{"formula": "orthorhombic Sr3Ni2O5", "sg": "Immm", "xc": "vdW-DF2", "volume [Å^3/atom]": 14.9}
{"formula": "orthorhombic SnPbZr2O6", "sg": "Pmm2", "case": "+0.75% uniaxial strain along [010]", "xc": "HSE06@PBE", "calculated energy band gap [eV]": 2.49}
{"formula": "face-centered cubic Pt", "measured": "shear modulus = 61 GPa (fcc), Young's modulus = 172 GPa (293 K), C11 = 346.7 GPa (single crystal, 300 K), C12 = 250.7 GPa (cubic, single crystal)", "xc": "TPSS", "electronic density of states near the Fermi level (within about 0.2 eV) [states/eV per atom]": 1.810, "average vF [10⁵ m/s]": 4.232, "G_VRH [GPa]": 59.88, "E_VRH [GPa]": 167.4, "second-order elastic constant C11 [GPa]": 332.2, "second-order elastic constant C12 [GPa]": 242.4}
{"formula": "trigonal Ga2AlAs3", "sg": "P3m1", "xc": "r2SCAN", "effective mass of electrons [m0]": 0.08}
{"formula": "MgZnSe2", "sg": "Cmmm", "xc": "SevenNet-l3i5 (machine-learned potential)", "lowest ω_opt(Γ) (< 0 if imaginary) [1/cm]": 24.70}
{"formula": "MgSiN2", "sg": "R3m", "case": "+1.5% biaxial strain in the (0001) plane", "measured": "MgSiN2 (Pna21): smallest direct gap = 6.35 eV (film, optical transmittance)", "xc": "HSE06@PBE", "calculated smallest direct gap [eV]": 2.660}
{"formula": "monoclinic Nb2WCN2", "sg": "Pm", "xc": "WC", "electronic density of states near the Fermi level (within about 0.2 eV) [states/eV per atom]": 0.192}
{"formula": "ReSeTe", "case": "2D slab", "xc": "LDA", "remark": "doubtful", "mean NN distance [Å]": 2.553, "vertical height h between the lowest and highest atoms [Å]": 3.189, "lattice parameter a [Å]": 3.508, "mean distance d_avg of the 6 nearest atoms from the Re site [Å]": 2.580}
{"formula": "tetragonal Li4Mn4PAs3", "sg": "P4mm", "xc": "PET-OMat-S (machine-learned potential)", "remark": "without LO-TO splitting", "ω_max(Γ) [1/cm]": 396}
{"formula": "hexagonal KScSiO4", "sg": "P6_3", "case": "on the lattice of KAlSiO4", "xc": "PBEsol", "calculated energy band gap [eV]": 4.46}
{"formula": "KBiHf2O6", "sg": "Amm2", "xc": "PBEsol", "volume [Å^3/atom]": 14.1}
{"formula": "triclinic In4NPAs2", "sg": "P1", "xc": "PET-OMat-S (machine-learned potential)", "volume [Å^3/atom]": 24.9}
{"formula": "SnGe3O8", "sg": "Cmmm", "case": "-1.5% uniaxial strain along [001]", "xc": "PBE", "remark": "doubtful", "relative permittivity εr (electronic contribution, averaged over directions)": 4.619, "orientationally averaged refractive index in the long-wavelength limit": 2.149}
{"formula": "Cd3SSeTe", "sg": "P3m1", "case": "-2% biaxial strain in the (11-20) plane", "xc": "PBEsol", "volume [Å^3/atom]": 28.4}
{"formula": "trigonal BAlAsSb", "sg": "P3m1", "xc": "PBE", "effective mass of electrons [m0]": 0.26}
{"formula": "Al3AsSb2", "sg": "P3m1", "xc": "r2SCAN+D3(BJ)-ATM", "bulk modulus B0 [GPa]": 62}